Simulation summary

According to vdW-DF2, zinc telluride in P6₃/mmc (under an applied pressure of 4 GPa) has a volume of 29.9 Å3/atom. Experiment gives ZnTe (F-43m) at ambient pressure a volume of 28.22 Å³/atom (diffraction).

At the SevenNet-l3i5 (machine-learned potential) level, Pd₃In₂ in Fddd shows a volume of 18.2 Å3/atom.

According to DFT (PBEsol), Nb₆AlGaC₂ in Amm2 ((010) in-plane biaxial strain of +3%) has a volume of 15.1 Å3/atom.

At the HSE06 hybrid DFT level, Mg₂Be₃S₄Se in Imm2 shows a volume of 17.9 Å3/atom.

At the r2SCAN meta-GGA level, BaCoBi₂ in Cmcm (spins antiparallel between neighbouring (001) planes) shows a volume of 29.9 Å3/atom.

At the r2SCAN meta-GGA level, Au₂GaPb₂ in Cmc2₁ shows a volume of 25.8 Å3/atom.

At the DFT (PBEsol) level, KScPb₂O₆ in P4/mmm (under an applied pressure of 6 GPa) shows a volume of 13.8 Å3/atom.

At the optB88-vdW level, lithium carbodiimide in I4/mmm ((001) in-plane biaxial strain of -1%) shows a volume of 11.7 Å3/atom. As measured, unstrained Li2CN2 (I4/mmm) has a volume of 11.78 Å³/atom (diffraction).

At the r2SCAN meta-GGA level, Bi₃O₄Cl in P4/mmm shows a volume of 17.5 Å3/atom. As measured, Bi3O4Cl (C2/c) has a volume of 18.66 Å³/atom (293 K, diffraction).

According to r2SCAN meta-GGA, Ca₄Se₃ in R3̄m ((112̄0) in-plane biaxial strain of +1.5%) has a volume of 29.8 Å3/atom.

At the optB88-vdW level, GeSi₆C₆Sn in R3m shows a volume of 12.6 Å3/atom.

According to SevenNet-l3i5+D3(BJ) (machine-learned potential), C3H8ClNO4 in P21/c (at 4 GPa) has a volume of 7.7 Å3/atom. Experimentally, C3H8ClNO4 (P21/c) at ambient pressure has a volume of 9.71 Å³/atom (293 K, diffraction).